formula	symmetry	case	functional	remark	result	experimental value
YNbO₄ (yttrium niobate)	No. 13	-	DFT (r2SCAN)	-	density 5.565 g/cm³; mean distance to the nearest neighbour 1.969 Å; lattice constant a 5.107 Å; lattice constant b 5.432 Å; lattice constant c 5.314 Å; β of the conventional cell 95.65 °	YNbO4 (β-fergusonite, C2/c): density = 5.57 g/cm³ (calculated from cell)
In₃P₂Bi	No. 119	-	DFT (r2SCAN)	doubtful: differences from other cells or methods may come from unequal k-meshes, smearings or other settings	lowest optical phonon at the zone centre (negative if imaginary) 33.40 cm⁻¹	-
Au4Ag2ZnCd	I4/mmm	+1% uniaxial strain along [110]	DFT (r2SCAN)	without LO-TO splitting	top optical phonon 157 cm⁻¹	-
ordered Cd₀.₈Mg₀.₂S₀.₈Se₀.₂	No. 160	-	DFT (r2SCAN)	-	static permittivity 8.6	-
ordered CsCuClI₀.₅Br₀.₅	No. 38	+1.5% uniaxial deformation along [001]	DFT (PBEsol)	-	volume 30.6 Å³ per atom	-
Ge2BiSbSe5	Cm	-0.5% uniaxial strain along [100]	DFT (PBEsol)	-	volume 25.8 Å³ per atom	-
InTaO4	C2/m	+0.75% uniaxial strain along [010]	PET-MAD-S 1.6 (machine-learned potential)	-	energy relative to the unstrained cell 0.556 meV/atom; uniaxial stress, positive in tension 1.700 GPa	-
ordered Mg₀.₇₅Zn₀.₂₅S₀.₂₅Te₀.₇₅	No. 160	-	DFT (PBEsol)	-	energy of formation -0.81 eV per atom	-
MnBaSb	No. 129	-	PBEsol+SOC	not the ground state	net moment 1.31 μB per atom	-
NbTaHfC₃	No. 44	-1.5% uniaxial deformation along [100]	r²SCAN+D3(BJ)	-	density of states within about 0.2 eV of the Fermi level 0.285 states/eV per atom	-
AuRhHf₄	No. 123	-	hybrid DFT (HSE06)	-	volume 19.6 Å³ per atom	-
Al₂O₃ (alumina)	No. 194	-	r²SCAN0	-	calculated band gap 7.48 eV	Al2O3 (α (sapphire), R-3c): band gap = 8.8 eV
wurtzite InSb	P63mc	+5.4% shear strain between [1-100] and [0001]	DFT (r2SCAN)	-	lowest optical phonon at the zone centre (negative if imaginary) 31.14 cm⁻¹	-
Ga₂InBSb₃P	No. 8	constrained to the InGa₂BAs₃P lattice	hybrid DFT (HSE06)	-	calculated band gap 0.00 eV	-
BiMgCaBr	No. 166	constrained to the CaMgBiI lattice	evGW0@r²SCAN	-	calculated band gap 2.29 eV	-
Ge₅C₃	No. 8	under biaxial strain of +1% in the (001) plane	hybrid DFT (HSE06)	-	volume 14.4 Å³ per atom	-
Mo₂WSTe₃Se₂	No. 8	-	optB86b-vdW	-	calculated band gap 0.88 eV	-
ScTe (scandium monotelluride)	No. 194	under biaxial strain of -0.8% in the (0001) plane	DFT (PBEsol)	-	volume 24.2 Å³ per atom	unstrained ScTe (P63/mmc): volume = 24.71 Å³/atom (293 K, diffraction)
SnCu₂Ag	No. 119	-	DFT (PBEsol)	-	elastic constant C13 99.01 GPa; elastic constant C33 154.5 GPa; elastic constant C44 33.20 GPa; Drude plasma energy (mean over directions) 7.354 eV; Drude plasma energy (in the basal plane) 7.501 eV; Drude plasma energy (along c) 7.052 eV	-
GaAlPN	No. 119	-	DFT (r2SCAN)	-	energy of formation 0.04 eV per atom	-
YNaSSe	Cmmm	-	GW (G0W0@PBEsol)	-	calculated smallest direct gap 2.950 eV	-
Li4BaBi2	R-3m	-	hybrid DFT (HSE06)	-	calculated smallest direct gap 1.286 eV	-
CuB₂O₄ (copper metaborate)	No. 15	-	DFT (r2SCAN)	not the ground state	lowest optical phonon at the zone centre (negative if imaginary) 144.1 cm⁻¹	-
IrRuMoMg	No. 216	constrained to the MgTaRuIr lattice	DFT-LDA	-	net moment 0.00 μB per atom	-
2H-niobium diselenide	-	under biaxial strain of +3% in the (0001) plane	HISS	-	density of states within about 0.2 eV of the Fermi level 0.835 states/eV per atom	-
Ca2ScRuO6	Fm-3m	-	mBEEF	not the ground state	net moment 0.30 μB per atom	-
MgZnIn	P-62m	-	hybrid DFT (HSE06)	-	lowest optical phonon at the zone centre (negative if imaginary) 61.71 cm⁻¹	-
VCu₂TeS₃	No. 8	under biaxial strain of +1.5% in the (001) plane	PBEsol+DMFT	-	largest lasting moment of a d shell in the paramagnet 0.055 μB; largest instantaneous moment of a d shell 1.758 μB; mass enhancement of the quasiparticles 1.019	-
W₃HfTa₂	No. 65	-	HISS+SOC	-	volume 17.3 Å³ per atom	-
AgLaMgCa	No. 216	-	DFT (r2SCAN)	-	density of states within about 0.2 eV of the Fermi level 0.776 states/eV per atom; mean Fermi velocity 3.709 10⁵ m/s; Drude plasma energy (mean over directions) 3.153 eV; resistivity times mean free path, ρλ (mean over directions) 22.37 10⁻¹⁶ Ω m²	-
GaTi	No. 63	-	DFT (r2SCAN)	-	energy of formation -0.50 eV per atom	-
ZnBeS₂	No. 115	+3% [001] uniaxial strain, lateral dimensions fixed	DFT (PBEsol)	-	calculated band gap 2.90 eV	-